AgInS₂ (space group Fdd2) by HSE06@PBE → computed energy band gap 1.43 eV; vs lab value: AgInS2 (tetragonal chalcopyrite, I-42d): band gap = 1.87 eV
C₂SiN₄ (space group Pm) by HSE06@PBE → computed energy band gap 4.08 eV
K₃TeF (space group Pm3̄m), +2.4% biaxial strain in the (001) plane by GW (G0W0@LDA) → computed energy band gap 3.71 eV
MgIn₂GeO₆ (space group R3) by PBEsol → computed energy band gap 2.02 eV
Li₂TaNbO₆ (space group C2/m), +2.4% uniaxial strain along [100], other dimensions held by HSE06@PBE → computed energy band gap 5.68 eV
CdS (space group R3m), started as R3m (form 1) by PBE → computed energy band gap 1.07 eV; vs lab value: CdS (P63mc): band gap = 2.5 eV
BIn₂N₃ (space group P3m1) by LDA → computed energy band gap 0.46 eV
Ge₃Si (space group Cm), -1.5% biaxial strain in the (001) plane by PBEsol → computed energy band gap 0.28 eV
rock-salt SrO (space group Fm3̄m) by GW (G0W0@PBE) → computed energy band gap 4.94 eV; vs lab value: band gap = 5.7 eV
Hf2Sn2SeS7 (space group P1), +1% biaxial strain in the (001) plane by HSE06@PBE (remark: doubtful: the step to a band edge, which was taken from another method's bands, may not hold here) → computed energy band gap 0.55 eV
Y3ScO6 (space group R3), +1% biaxial strain in the (10-10) plane by r2SCANh (remark: doubtful: the step to a band edge, which was taken from another method's bands, may not hold here) → computed energy band gap 6.06 eV
PtSe2, sheet by HSE06 → computed energy band gap 2.00 eV
Na₂HgGeO₄ (space group Pmm2), at 3 GPa by PBE → computed energy band gap 0.00 eV
InLi₂F₃ (space group Immm), at 4.5 GPa by PBE → computed energy band gap 0.00 eV
MgCd2STe2 (space group Imm2), +3% biaxial strain in the (100) plane, other dimensions held by PBE+D3(BJ) → computed energy band gap 0.62 eV
MgZnO₂ (space group Cm) by HSE06@PBE → computed energy band gap 3.69 eV; vs lab value: Mg0.5Zn0.5O (alloy): band gap = 4.5 eV (film)
MgSnO₂ (space group P3m1) by HSE06 → computed energy band gap 0.00 eV
GaAlNP (space group Pmm2), -1% biaxial strain in the (001) plane by PBEsol → computed energy band gap 0.00 eV
Ge2SiN4 (space group P21/m) by PBE0@PBE → computed energy band gap 4.72 eV
TaNbO₅ (space group P2/m) by GLLB-SC → computed energy band gap 4.85 eV
orthorhombic SnS (space group Pnma) by HSE06 → computed energy band gap 1.46 eV; vs lab value: band gap = 1.01 eV (powder, diffuse reflectance spectroscopy)
MoSn₃S₈ (space group R3̄m), +2% biaxial strain in the (0001) plane by PBE → computed energy band gap 0.00 eV
rutile SnO2 (space group P42/mnm), +3% uniaxial strain along [001], other dimensions held by PBEsol → computed energy band gap 0.47 eV; vs lab value: unstrained SnO2 (rutile, P42/mnm): band gap = 3.8 eV (powder, UV-vis-NIR diffuse reflectance)
Na₂TiWO₆ (space group R3) by HSE06 → computed energy band gap 3.45 eV